HSE06 predicts that half-Heusler MnNiSb in F-43m has a characteristic Debye temperature Θ of 328 K. When it is measured, the Debye temperature is 312 K (bulk, from wave vector dependent scattering, inelastic neutron scattering).

LAK predicts that Ag8SnSe6 in Pmn21 (remark: it relaxed far from the starting structure) has a volume of 25.4 Å^3/atom. Experimentally, it has a volume of 22.80 Å³/atom (diffraction).

HSEsol predicts that orthorhombic ZnSiN₂ in Pna2₁ has a lattice constant a of 5.208 Å, a cell length b of 6.217 Å and a cell parameter along the c axis of 4.989 Å. In experiments on it, a = 5.246, b = 6.28, c = 5.022 Å (powder XRD, on the paper's own axes).

revPBE+D3 gives Cr5 Ge3 in I4/mcm (remark: in its own antiferromagnetic order) a total magnetic moment per atom of 0.00 Bohr magnetons per atom.

AM05 gives MnWO4 in P2/c a volume of 11.2 Å^3/atom. Experiment gives MnWO4 (P2/c) a volume of 11.53 Å³/atom (diffraction).

PBE0 predicts that alpha-Gd has a total magnetic moment per atom of 7.91 Bohr magnetons per atom. When Gd (P63/mmc) is measured, the saturation moment per atom is 7.63 μB (0 K).

RPBE gives orthorhombic OsB₂ in Pmmn a formation energy of -0.21 eV per atom.

PBE predicts that Cl3 Cr1 in C2/m has a cell parameter along the c axis of 6.986 Å and a unit-cell angle β of 105.08 deg. Experiment gives it a = 5.967, b = 10.332, c = 6.131 Å (single crystal, 293 K, single-crystal X-ray diffraction, on the paper's own axes).

PBE gives Rb in Im3̄m a volume of 91.1 Å^3/atom. As measured, it has a volume of 88.14 Å³/atom (77 K, diffraction).

r2SCAN predicts that Ga2 Mg1 S4 in C2/c (remark: of the electrons alone, at long wavelengths) has an index of refraction (n) of 2.27 and a birefringence δ of 0.0782.

r2SCAN gives CaMn2O4 in Pbcm a Mn spin moment of 3.19 Bohr magnetons. Measurements on it find an ordered moment of 3.6 μB (orthorhombic, for Mn, 4.2 K).

r2SCANh predicts that tetragonal ADA (NH₆AsO₄) has a calculated bandgap of 6.07 eV.

MS2 gives Ba3 Cl1 O10 P3 in Pca2₁ a lattice constant a of 14.247 Å, a cell length b of 5.604 Å and a cell parameter along the c axis of 14.202 Å. Measurements on it find a = 14.277, b = 5.597, c = 14.159 Å (293 K, diffraction, on the paper's own axes).

vdW-DF2 predicts that gray antimony (Sb) has a volume of 38.3 Å^3/atom. Measurements on it find a volume of 29.99 Å³/atom (78 K, diffraction).

BLYP predicts that Ba1 Cu1 Er2 O5 in Pnma has a lattice constant a of 12.278 Å, a cell length b of 5.725 Å and a cell parameter along the c axis of 7.312 Å. In experiments on it, a = 12.142, b = 5.646, c = 7.107 Å (diffraction, on the paper's own axes).

HISS predicts that Cs1 Ho1 Te3 Zn1 in Cmcm (geometry optimized at the r²SCAN+rVV10 level) (remark: 4f levels left out) has a calculated bandgap of 2.33 eV. Measurements on it find a band gap of 2.12 eV (approximate value).